* Fr2GeP2 [Ibam], neutral P vacancy, 30-atom cell, from the pure elements: DFT (PBEsol) formation energy 1.56 eV
* Nb2MoCo [P4/mmm], (110) slab, 4.5 Å thick film: PBEsol+DMFT largest lasting moment of a d shell in the paramagnet 0.226 μB, largest instantaneous moment of a d shell 1.764 μB, mass enhancement of the quasiparticles 1.234
* Ge4Se3Te [P21/m]: DFT (LDA) (remark: doubtful: it relaxed to a cell whose proportions differ from the given one's by over 8%) formation energy -0.18 eV/atom
* SrPdF6 [R-3], neutral native strontium interstitial (Sr_i), relative to the pure elements, supercell of 32 atoms: MACE-MPA-0 (machine-learned potential) formation energy -7.16 eV
* Nb3Ru4Al [P4/mmm], (110) slab, 10.8 Å thick film: HISS density of states within about 0.2 eV of the Fermi level 0.365 states/eV per atom
* Ti2FeAl3 [P63/mmc], (10-10) slab, 8.7 Å thick film: DFT (PBEsol) mean distance to the nearest neighbour 2.570 Å, distance between the film's outermost nuclei 7.537 Å, shortest distance between two atoms 2.437 Å
* Ag4CuIn [P3m1]: MACE-MPA-0 (machine-learned potential) bulk modulus 74 GPa
* Li2RaGeSe4 [I-42m], (100) surface, 3.5 Å film: hybrid DFT (HSE06) surface energy 0.36 J/m2
* Ba4Zr3O10 [I4/mmm]: hybrid DFT (HSE06) calculated widest gap near the Fermi level 4.680 eV, calculated gap between filled and empty levels 4.680 eV
* TaPtSe2Te2 [P-3m1], substitutional bismuth on the selenium site (Bi_Se), 1 out of 8: DFT (LDA) (remark: doubtful: it includes the strain energy of another functional's geometry) substitution energy 0.49 eV
* InGaSSe [Pmn21], (100) slab, 5.8 Å thick film: hybrid DFT (HSE06) calculated smallest direct gap 1.223 eV
* CdTe [Pbca], (010) slab, 18.4 Å thick film: HLE17 electron affinity 4.86 eV [lab value: CdTe (zinc blende, F-43m): electron affinity 4.28 eV (300 K)]
* Nb2W [I4/mmm]: r2SCAN+SOC volume 17.2 Å³/atom
* CsH5P2O8 [P-1], neutral oxygen monovacancy (V_O) (site 8 of 8), 32-atom simulation cell: hybrid DFT (HSE06) calculated widest gap near the Fermi level 7.633 eV, calculated gap between filled and empty levels 7.633 eV
* Ta2Si [Pnma], neutral antisite silicon on the tantalum sublattice (Si_Ta) (9-fold site), 24-atom cell, Si-rich growth conditions: PET-MAD-S 1.6 (machine-learned potential) formation energy 1.55 eV
* NiWO4 [P21/c]: r2SCAN+SOC largest spin moment on one atom 1.649 μB, largest orbital moment on one atom, in size 0.084 μB [lab value: NiWO4 (P2/c): ordered moment 2.25 μB (single crystal, for Ni, single-crystal neutron diffraction)]
* LaRh6Sn4 [P-6m2]: MS-B86bl density of states within about 0.4 eV of the Fermi level 0.483 states/eV per atom
* LaAgGeTe3 [P21/m], neutral tellurium monovacancy (V_Te) (next to 1 Ag, 2 Ge and 3 La), 24-atom simulation cell: DD-RSH-CAM calculated widest gap near the Fermi level 1.072 eV, calculated gap between filled and empty levels 1.072 eV
* ZrPt6Ag [P4/mmm], neutral Pt vacancy (next to 2 Ag, 8 Pt and 2 Zr), 32-atom cell: hybrid DFT (HSE06) density of states within about 0.4 eV of the Fermi level 0.588 states/eV per atom
* In3GaSe4 [Pm-3m]: DFT (r2SCAN) density of states within about 0.4 eV of the Fermi level 0.377 states/eV per atom
* CrTiCN [P4mm], (110) slab, 10.4 Å thick film: HSEsol (remark: doubtful) work function 3.86 eV
* Ba2CoB2O6 [C2/m], (100) slab, 12.5 Å thick film: hybrid DFT (HSE06) (remark: not the ground state; doubtful) calculated band gap 3.95 eV
* FeCo5, (010) slab, thickness ~10 Å, Ni replacing the outermost Co atoms: hybrid DFT (HSE06) work function 3.92 eV
* Y2IrNi [Fm-3m], Hf substituting for Y, 1 in 16: hybrid DFT (HSE06) density of states within about 0.4 eV of the Fermi level 0.437 states/eV per atom